## CoNi3Al2 [P2/m]
MACE-MPA-0 (machine-learned potential) results
volume: 11.6 Å³ per atom

## Mg10GdY [C2/m]
DFT-PBEsol results
volume: 24.1 Å³ per atom

## Ba2ZnWO6 [Fm-3m], +1.2% biaxial strain in the (110) plane
r2SCAN+SOC results
volume: 13.6 Å³ per atom
observed: unstrained Ba2ZnWO6 (Fm-3m): volume = 13.37 Å³/atom (diffraction)

## Hf2Mo [C2/m]
DFT-r2SCAN results
volume: 19.8 Å³ per atom

## PbMgS2 [C2/m]
r2SCAN+rVV10 results
volume: 21.8 Å³ per atom

## Sn2Ge3C [P3m1]
DFT-PBEsol results
volume: 22.3 Å³ per atom

## Sn2PbSi [I-42d]
r2SCAN+SOC results
volume: 32.2 Å³ per atom

## Li5CuO2Te [P4/mmm]
DFT-r2SCAN results
volume: 14.5 Å³ per atom

## Co2CuAl [Fm-3m]
HSEsol results
remark: doubtful
volume: 12.4 Å³ per atom

## Mo2AuC [R3m]
r2SCAN+SOC results
volume: 13.8 Å³ per atom

## Mg2KGaS4 [I-42m]
DFT-r2SCAN results
volume: 23.2 Å³ per atom

## LiPtF6 [R-3]
DFT-r2SCAN results
volume: 12.3 Å³ per atom

## LiCuSc2Te4 [I-42m]
DFT-HSE06 results
volume: 32.1 Å³ per atom

## Pb2SeS3 [Fmm2]
DFT-r2SCAN results
volume: 24.7 Å³ per atom

## Ni2In-type SrF2
DFT (LDA) results
volume: 13.0 Å³ per atom
observed: SrF2 (Fm-3m): volume = 15.54 Å³/atom (diffraction)

## Co2Ga2Ge [P-3m1]
DFT-r2SCAN results
volume: 13.3 Å³ per atom

## Ge2N2O [Cmc2_1]
DFT-r2SCAN results
volume: 13.8 Å³ per atom
observed: volume = 13.68 Å³/atom (diffraction)

## RbAgSnCl6 [P312]
DFT (LDA) results
volume: 29.3 Å³ per atom

## RbCl [P6_3/mmc]
DFT-r2SCAN results
volume: 36.0 Å³ per atom
observed: RbCl (Fm-3m): volume = 35.60 Å³/atom (diffraction)

## As4Se3 [R-3m]
MACE-MPA-0+D3(BJ) (machine-learned potential) results
volume: 22.3 Å³ per atom

## YNi2Ge [P6_3/mmc]
DFT-r2SCAN results
volume: 16.2 Å³ per atom

## monoclinic wolframite-type CuWO4
DFT-PBEsol results
remark: not the ground state
volume: 10.7 Å³ per atom
observed: CuWO4 (P-1): volume = 11.10 Å³/atom (diffraction)

## Ru4Ni3PdP4 [P-43m]
BEEF-vdW results
volume: 13.5 Å³ per atom

## HfCu3S4 [I-42m]
DFT-HSE06 results
volume: 19.7 Å³ per atom